DFT results

r²SCAN predicts that a (100) slab of orthorhombic RuCaO3 (Pnma, #62) has a work function φ of 4.50 eV.

r²SCAN predicts that cubic Y2H3F (Pn-3m, #224) has an E_f of -1.50 eV/atom.

r²SCAN+U gives tetragonal CrPtCuO4 (P4122, #91) a total magnetic moment per atom of 0.00 μB per atom.

r²SCAN predicts that KNaCaCuO2 (I-4m2) has a reflectivity difference ΔR between polarisations at λ = 633 nm of 9 points, an average interband ε2 from 800 to 2500 nm of 3.3, a ⟨σ_abs⟩/V over the 700–1350 nm band for a small sphere in H₂O of 10.2 μm² per μm³ and a ⟨σ_abs⟩/V over the 400–700 nm band for a small sphere in H₂O of 21.8 μm² per μm³.

r²SCAN predicts that a (001) slab of triclinic Y3LaBaSi3O13 (P-1, #2) has an E_vac − E_VBM of 5.11 eV.

GGA-PBEsol gives a (100) slab of tetragonal NiCoSi4 (P4/mmm, #123) (ISPIN = 1) an E_surf of 1.80 J m-2.

GGA-PBEsol gives trigonal AlZn2Ir3 (P-3m1, #164) a shear modulus G of 113 GPa and an E-modulus of 294 GPa.

HSE predicts that trigonal ordered W0.5Mo0.5S2 (P-3m1, #164) has a calculated VBM–CBM gap of 1.30 eV. Measurements on W0.5Mo0.5S2 (alloy, P63/mmc) find a band gap of 1.4 eV (photoluminescence at ambient conditions).

r²SCAN gives cubic MoMg3N4 (P-43m, #215) a bulk elastic modulus of 134 GPa.

HSE gives monoclinic Mo2Al2BiSmO12 (P21, #4) (temperature: 300) a c-axis lattice thermal conductivity at 300 K from the Boltzmann transport equation with HSE06 of 1.76 W m⁻¹ K⁻¹.

r²SCAN gives tetragonal MoZr4N2 (I4/mmm, #139) a volume of 15.7 A^3/atom.

r²SCAN+U gives monoclinic LiCrTe2O6 (P21, #4) a maximum atomic magnetic moment μ_max of 2.42 μB, a saturation magnetization of 0.00 T and an energy gain of the FM state over the most stable alternative spin configuration of -2 meV per magnetic atom.

HSE gives Ca2PtO4 (Pbca) a HSE06 BTE lattice thermal conductivity κL in the best-conducting direction at 300 K of 5.06 W m⁻¹ K⁻¹.

r²SCAN gives tetragonal MoTaGaO6 (P42nm, #102) a total magnetic moment per atom of 0.00 μB per atom.

r²SCAN predicts that the (22-1) surface of Cs3Bi2NbV2O12 (Cc) (remark: perhaps lowered by a distortion) has an E_surf of 0.36 J m-2.

r²SCAN gives Ho2NiB10 (Pbam) an E_f of -0.57 eV/atom.

r²SCAN+U predicts that SrV10O15 (Cmce) has an E_f of -2.54 eV/atom.

r²SCAN+rVV10 gives orthorhombic Ge3Te2S6 (Cccm, #66) a total magnetic moment per atom of 0.00 μB per atom.

r²SCAN gives rhombohedral GaIrSi6 (R-3, #148) a bulk elastic modulus of 135 GPa.

anisotropic Eliashberg theory in r²SCAN predicts that γ-BeCu (spin-orbit: if heavy) has a r2SCAN superconducting critical temperature from the anisotropic Eliashberg equations with any spin–orbit coupling (SOC) correction applied of 0.0 K.

r²SCAN+U gives monoclinic ordered Na0.5Li0.5MoO2 (C2/m, #12) a volume of 11.0 A^3/atom.

r²SCAN+rVV10 gives triclinic ordered Sn2SiTe0.5SeS2.5 (P1, #1) an E_f of -0.53 eV/atom.

HSE gives trigonal SiC (P-3m1, #164) an E_f of -0.18 eV/atom. Experiment gives SiC (phase not stated) a formation enthalpy of -65.3 kJ/mol (298 K, marked uncertain).

r²SCAN, intrinsic part, bands filled at 300 K gives tetragonal In2Ir3Li3 (P-4m2, #115) a r²SCAN intrinsic SHC for a spin current polarized along its flow direction of 330 ħ/e S/cm and an intrinsic spin Hall conductivity calculated with r²SCAN of 509 ħ/e S/cm.